{"compound": "orthorhombic Li2Sr2CTe (100)", "space_group": "Pmn21, orthorhombic", "system": "d_slab = 8.2 Å", "method": "PBE+D3(BJ)", "electron affinity [eV]": 2.01}
{"compound": "2H-AlP (11-20)", "system": "d_slab = 9.6 Å", "experiment": "bulk AlP (F-43m): smallest direct gap = 3.6 eV (298 K, at zone centre)", "method": "HSE06@PBE", "calculated smallest direct gap [eV]": 2.674}
{"compound": "trigonal SnSi5", "space_group": "P-3m1, trigonal", "system": "neutral Si monovacancy (site 1 of 5), periodic cell with 36 atoms", "method": "DFT (PBEsol)", "density of states within about 0.4 eV of the Fermi level [states/eV per atom]": 0.160}
{"compound": "orthorhombic AgTaS3", "space_group": "Cmcm, orthorhombic", "system": "As-for-S substitution (4-fold site), 1 out of 18", "method": "AM05", "remark": "doubtful: it includes the strain energy of another functional's geometry", "substitution energy [eV]": 1.67}
{"compound": "rocksalt LaSb (001)", "system": "d_slab = 19.6 Å", "method": "rev-vdW-DF2", "remark": "doubtful: it includes the strain energy of another functional's geometry", "surface energy [J/m2]": 0.66}
{"compound": "rhombohedral Cu3AgO2", "space_group": "R-3m, rhombohedral", "method": "DFT (r2SCAN)", "volume [Å³/atom]": 14.1}
{"compound": "orthorhombic LaYTe6", "space_group": "Amm2, orthorhombic", "system": "two-dimensional crystal, 2-layer", "method": "DFT (PBE)", "density of states within about 0.2 eV of the Fermi level [states/eV per atom]": 0.244}
{"compound": "hexagonal WS2", "space_group": "P63/mmc, hexagonal", "system": "two-dimensional crystal, 2-layer", "experiment": "WS2 (R3m): ionisation energy = 5.74 eV (film, 1 layer)", "method": "PBE+D3(BJ)", "ionization potential [eV]": 5.26}
{"compound": "HfPtSi", "space_group": "Pnma", "experiment": "volume = 15.91 Å³/atom (diffraction)", "method": "PET-OMat-S (machine-learned potential)", "volume [Å³/atom]": 16.2}
{"compound": "anti-NiAs-type NbN (10-10)", "system": "d_slab = 12.8 Å", "method": "DFT (PBEsol)", "surface energy [J/m2]": 2.59}
{"compound": "rhombohedral RuCoAl4 (11-20)", "space_group": "R-3m, rhombohedral", "system": "d_slab = 6.1 Å", "method": "DFT (PBEsol)", "density of states within about 0.2 eV of the Fermi level [states/eV per atom]": 0.522}
{"compound": "α-MoSi2", "space_group": "I4/mmm, tetragonal", "method": "DFT (PBEsol)", "density of states within about 0.4 eV of the Fermi level [states/eV per atom]": 0.120}